Computed values

Li4Zn2SiGeS8 [C2]; SevenNet-l3i5 (machine-learned potential); volume per atom 20.2 Å³ per atom
InGa₂P₃ (indium gallium phosphide) [C2/m, monoclinic], (100) slab, 17.9 Å thick film; GGA-PBEsol; electron affinity 4.14 eV
Cs₂PdSb₂ (cesium palladium antimonide) [Cmcm, orthorhombic], (010) slab, 15.1 Å thick film; HSE; nearest-neighbor distance averaged over all atoms 3.073 angstrom; film thickness t from the outermost nuclear positions 13.58 angstrom; shortest interatomic distance 2.678 angstrom
Ta2PdSe6 [C2/m]; r2SCAN+D3(BJ); cell parameter a 12.55 angstrom; b-axis length 3.384 angstrom; lattice parameter c 10.48 angstrom [lab value: a = 12.418, b = 3.369, c = 10.395 Å (layered monoclinic, single crystal, 100 K, synchrotron single-crystal XRD, on the paper's own axes)]
Ga₆As₃P₂Sb [Cm, monoclinic]; r²SCAN; E_f -0.26 eV/atom
Hf₂Ti₂VSe₁₀ (hafnium titanium vanadium selenide) [C2/m, monoclinic], two-dimensional crystal, 1L nanosheet; rVV10; density of states within about 0.2 eV of the Fermi energy 0.368 states/eV per atom; spin polarisation in the vicinity of the Fermi level 71.31 %; largest atomic spin magnetic moment 1.204 μ_B
V₃GaO₈ (vanadium gallium oxide) [P1, triclinic]; PBEsol+DMFT; largest lasting magnetic moment of any d shell in the paramagnetic regime 1.031 μ_B; maximum instantaneous local moment of a d shell 1.699 μ_B
Hf-Ti-Zr-In compound HfTiZr₈In₂ [C2/m, monoclinic]; GGA-PBEsol; E_f -0.14 eV/atom
SrCaHgAs2 [Cmc21], (110) surface, 12.7 Å film; SG4; electron affinity 2.41 eV
La₆IrO₁₂ (lanthanum iridium oxide) [R3̄, rhombohedral]; LDA; theoretical largest energy gap near the Fermi level 2.524 eV; theoretical occupied-unoccupied gap 0.427 eV
InAl3As2Sb2 [Cmm2]; SevenNet-l3i5 (machine-learned potential); compression modulus 55 GPa
cesium strontium fluoride [R3̄c, rhombohedral], Ba substitutional on Cs (Ba_Cs), 1 out of 6; vdW-DF3-opt2; theoretical largest energy gap near the Fermi level 5.888 eV; theoretical occupied-unoccupied gap 0.000 eV